Computed values

- GeTeO4 in Cmmm: PBE+SOC conduction-band effective mass 0.85 m_e
- Ta2Nb2WP5 in R-3m: PET-OMat-S (machine-learned potential) (remark: without LO-TO splitting) maximum zone-center phonon frequency (no LO-TO splitting) 375 1/cm
- bcc Co: r2SCAN+rVV10 V/N 10.9 Å3/atom [experiment: Co (Fm-3m): volume = 11.17 Å³/atom (diffraction)]
- PtSSe in C2/m, +4.5% biaxial strain in the (010) plane: optB88-vdW strain-induced change in total energy 25.62 meV atom⁻¹, average in-plane normal stress (+ tensile, − compressive) 4.133 GPa
- PdAuSn8 in C222: PBE lattice constant a 6.625 Å, unit-cell edge length b 11.78 Å, unit cell dimension c 6.542 Å, volumetric mass density 8.151 g/cm^3, avg. NN distance rNN 2.841 Å
- CuCr2Se4 in Fd-3m, +1.6% uniaxial strain along [001]: PBEsol magnetic moment 0.74 Bohr magnetons per atom [experiment: unstrained CuCr2Se4 (normal spinel, Fd-3m): saturation moment per atom = 0.706 μB]
- Ti2ZrNbSi4 in Pm: PET-OMat-S (machine-learned potential) polycrystalline shear modulus in the Voigt-Reuss-Hill approximation 98.04 GPa, Young's modulus (Voigt–Reuss–Hill average) 241.8 GPa
- CdTe in P6_222: r²SCAN V/N 31.5 Å3/atom [experiment: CdTe (F-43m): volume = 34.01 Å³/atom (diffraction)]
- InGa2N3 in Cm, +2% biaxial strain in the (100) plane: SevenNet-0 (machine-learned potential) V/N 13.4 Å3/atom
- ordered AlP0.5As0.5 in R3m, -0.75% uniaxial strain along [11-20]: SevenNet-l3i5+D3(BJ) (machine-learned potential) lowest ω_opt(Γ) (< 0 if imaginary) 85.34 1/cm
- Mg2Cd3Zn3O8 in P3m1, +2.4% uniaxial strain along [0001]: MACE-MPA-0 (machine-learned potential) strain-induced change in total energy 2.895 meV atom⁻¹, σ (uniaxial, tension positive) 2.874 GPa
- Fe2O3 in R-3c, +1.5% uniaxial strain along [1-100], other dimensions held: PBE avg. NN distance rNN 1.902 Å, shortest center-to-vertex distance in the Fe coordination polyhedron 1.900 Å, longest Fe bond length in the first coordination shell 1.972 Å
- ZnSnN2 in R3m, -2% biaxial strain in the (0001) plane: LDA V/N 12.7 Å3/atom
- GaCl3, 2D slab: PBE (remark: doubtful) harmonic mean of the directional hole effective masses 2.182 m_e
- NbTiMoN3 in Amm2: optB88-vdW density of states N(E) averaged over approximately EF ± 0.2 eV 0.124 states/eV per atom
- GeFe2O4 in Fd-3m: optB86b-vdW density of states N(E) averaged over approximately EF ± 0.4 eV 0.467 states/eV per atom, spin polarisation in the vicinity of the Fermi level -98.95 %, highest spin moment of any atom 3.555 μB [experiment: ordered moment = 3 μB (for Fe, give or take 0.1, in a non-coplanar order with six propagation vectors, by neutron diffraction, on a single crystal)]
- Tl2TiF6 in P-3m1: PET-MAD-S 1.6 (machine-learned potential) elastic tensor component C44 14.40 GPa, ν (Hill average) 0.316, longitudinal wave velocity of the polycrystalline aggregate 2.874 km/s, polycrystalline shear wave velocity 1.490 km/s, θD^el 196.8 K
- InAl2Sb3 in P3m1: PBE conduction-band effective mass 0.04 m_e
- 3C-SiC: LDA V/N 10.2 Å3/atom [experiment: volume = 10.35 Å³/atom (diffraction)]
- Pb2TiSnO6 in I4/m, -0.5% biaxial strain in the (110) plane: LDA (remark: doubtful) harmonic mean of the directional hole effective masses 0.850 m_e
- YInF6 in P4/mmm, +1.5% biaxial strain in the (110) plane: PBEsol strain-induced change in total energy 3.331 meV atom⁻¹, average in-plane normal stress (+ tensile, − compressive) 1.841 GPa
- BrF3 in Cmc2_1: LDA (remark: doubtful: it relaxed to a cell whose proportions differ from the given one's by over 8%) conduction-band effective mass 1.39 m_e
- ordered Zr0.5Ti0.5N in R-3m, -1.2% uniaxial strain along [11-20]: PBE average strain perpendicular to the loading direction 0.308 %
- Nb2O5 in Pmm2: HSE06@PBE computed band gap 3.31 eV [experiment: Nb2O5 (U3O8 type): band gap = 3.3 eV]